First-principles data

AgK2Cs3Sb2 [R-3m, No. 166], -2.4% biaxial strain in the (10-10) plane by HSE06 -> calculated smallest direct gap 2.018 eV, E_strained − E_unstrained 5.295 meV atom⁻¹, half-trace of the in-plane stress tensor (compression negative) -0.853 GPa
Bi2Se2Te [R3m, No. 160] by GW (G0W0 from r2SCAN) -> calculated smallest direct gap 0.727 eV [expt.: Bi2Se2Te (alloy, R-3m): band gap = 0.25 eV (ARPES at 10-80 K)]
BiSF [P63mc] by TASK -> calculated smallest direct gap 2.846 eV
Ge2H2Cl4 [P21/c, No. 14] by HISS+SOC -> calculated smallest direct gap 6.042 eV
InScO3 [P2/m, No. 10] by DD-RSH-CAM -> calculated smallest direct gap 4.942 eV
Pb4Se3Te [R3m, No. 160] by HSE06 -> calculated smallest direct gap 1.736 eV
AgAlSiTe4 [I-4], +2.4% uniaxial strain along [001], other dimensions held by LDA -> calculated smallest direct gap 1.407 eV
GeSb6S10 [R-3m], at 1 GPa by B1WC -> calculated smallest direct gap 0.797 eV
Bi2LaLi2Na [P-3m1, No. 164] by M08-HX -> calculated smallest direct gap 3.622 eV
tetrafluoroethylene (C2F4) [P21/c, No. 14] by GW (G0W0 from r2SCAN) -> calculated smallest direct gap 8.850 eV
Mg3HgSe2Te2 [R3m, No. 160] by PBEsol -> calculated smallest direct gap 0.558 eV
Sc2MgSiSe6 [R-3, No. 148] by evGW0@r2SCAN -> calculated smallest direct gap 1.777 eV
Hg3SiS2F6 [P-3m1, No. 164] by HSE06+D3 -> calculated smallest direct gap 4.961 eV
BaSCl [C2/m, No. 12] by HSE06 -> calculated smallest direct gap 3.351 eV
MgZrO3 [P4mm] by PBE0 -> calculated smallest direct gap 4.922 eV
Na2BrI [R-3m] by GW (G0W0 from PBEsol) -> calculated smallest direct gap 5.484 eV
RuCrP [Pnma, No. 62], at 7.5 GPa by WC -> calculated smallest direct gap 0.304 eV
Tl2VSCl5 [I4mm] by HSE12 -> calculated smallest direct gap 2.549 eV
Au2C2N2SeS [Pm] by SCAN0 -> calculated smallest direct gap 4.305 eV
Al3Ga2AsSb4 [Cm, No. 8], +2% uniaxial strain along [010] by HLE17 -> calculated smallest direct gap 0.634 eV
MgLi2Br4 [Cmmm, No. 65], +0.8% uniaxial strain along [010] by HSE06 -> calculated smallest direct gap 5.838 eV, E_strained − E_unstrained 0.119 meV atom⁻¹, σ_uniaxial (tensile > 0) 0.204 GPa
AuAgK2Se2 [C2/m, No. 12] by HSE06 -> calculated smallest direct gap 3.072 eV, hole effective mass (harmonic mean over directions) 0.853 m0
NiSrBr6 [R-3, No. 148] by HSE06 -> calculated smallest direct gap 1.413 eV, polycrystalline shear modulus in the Voigt-Reuss-Hill approximation 7.58 GPa, E_VRH 20.26 GPa, C11 29.65 GPa, C12 12.10 GPa, C13 16.80 GPa
SnHfSe4 [P-3m1, No. 164], +2% biaxial strain in the (0001) plane by PBE0 -> calculated smallest direct gap 2.522 eV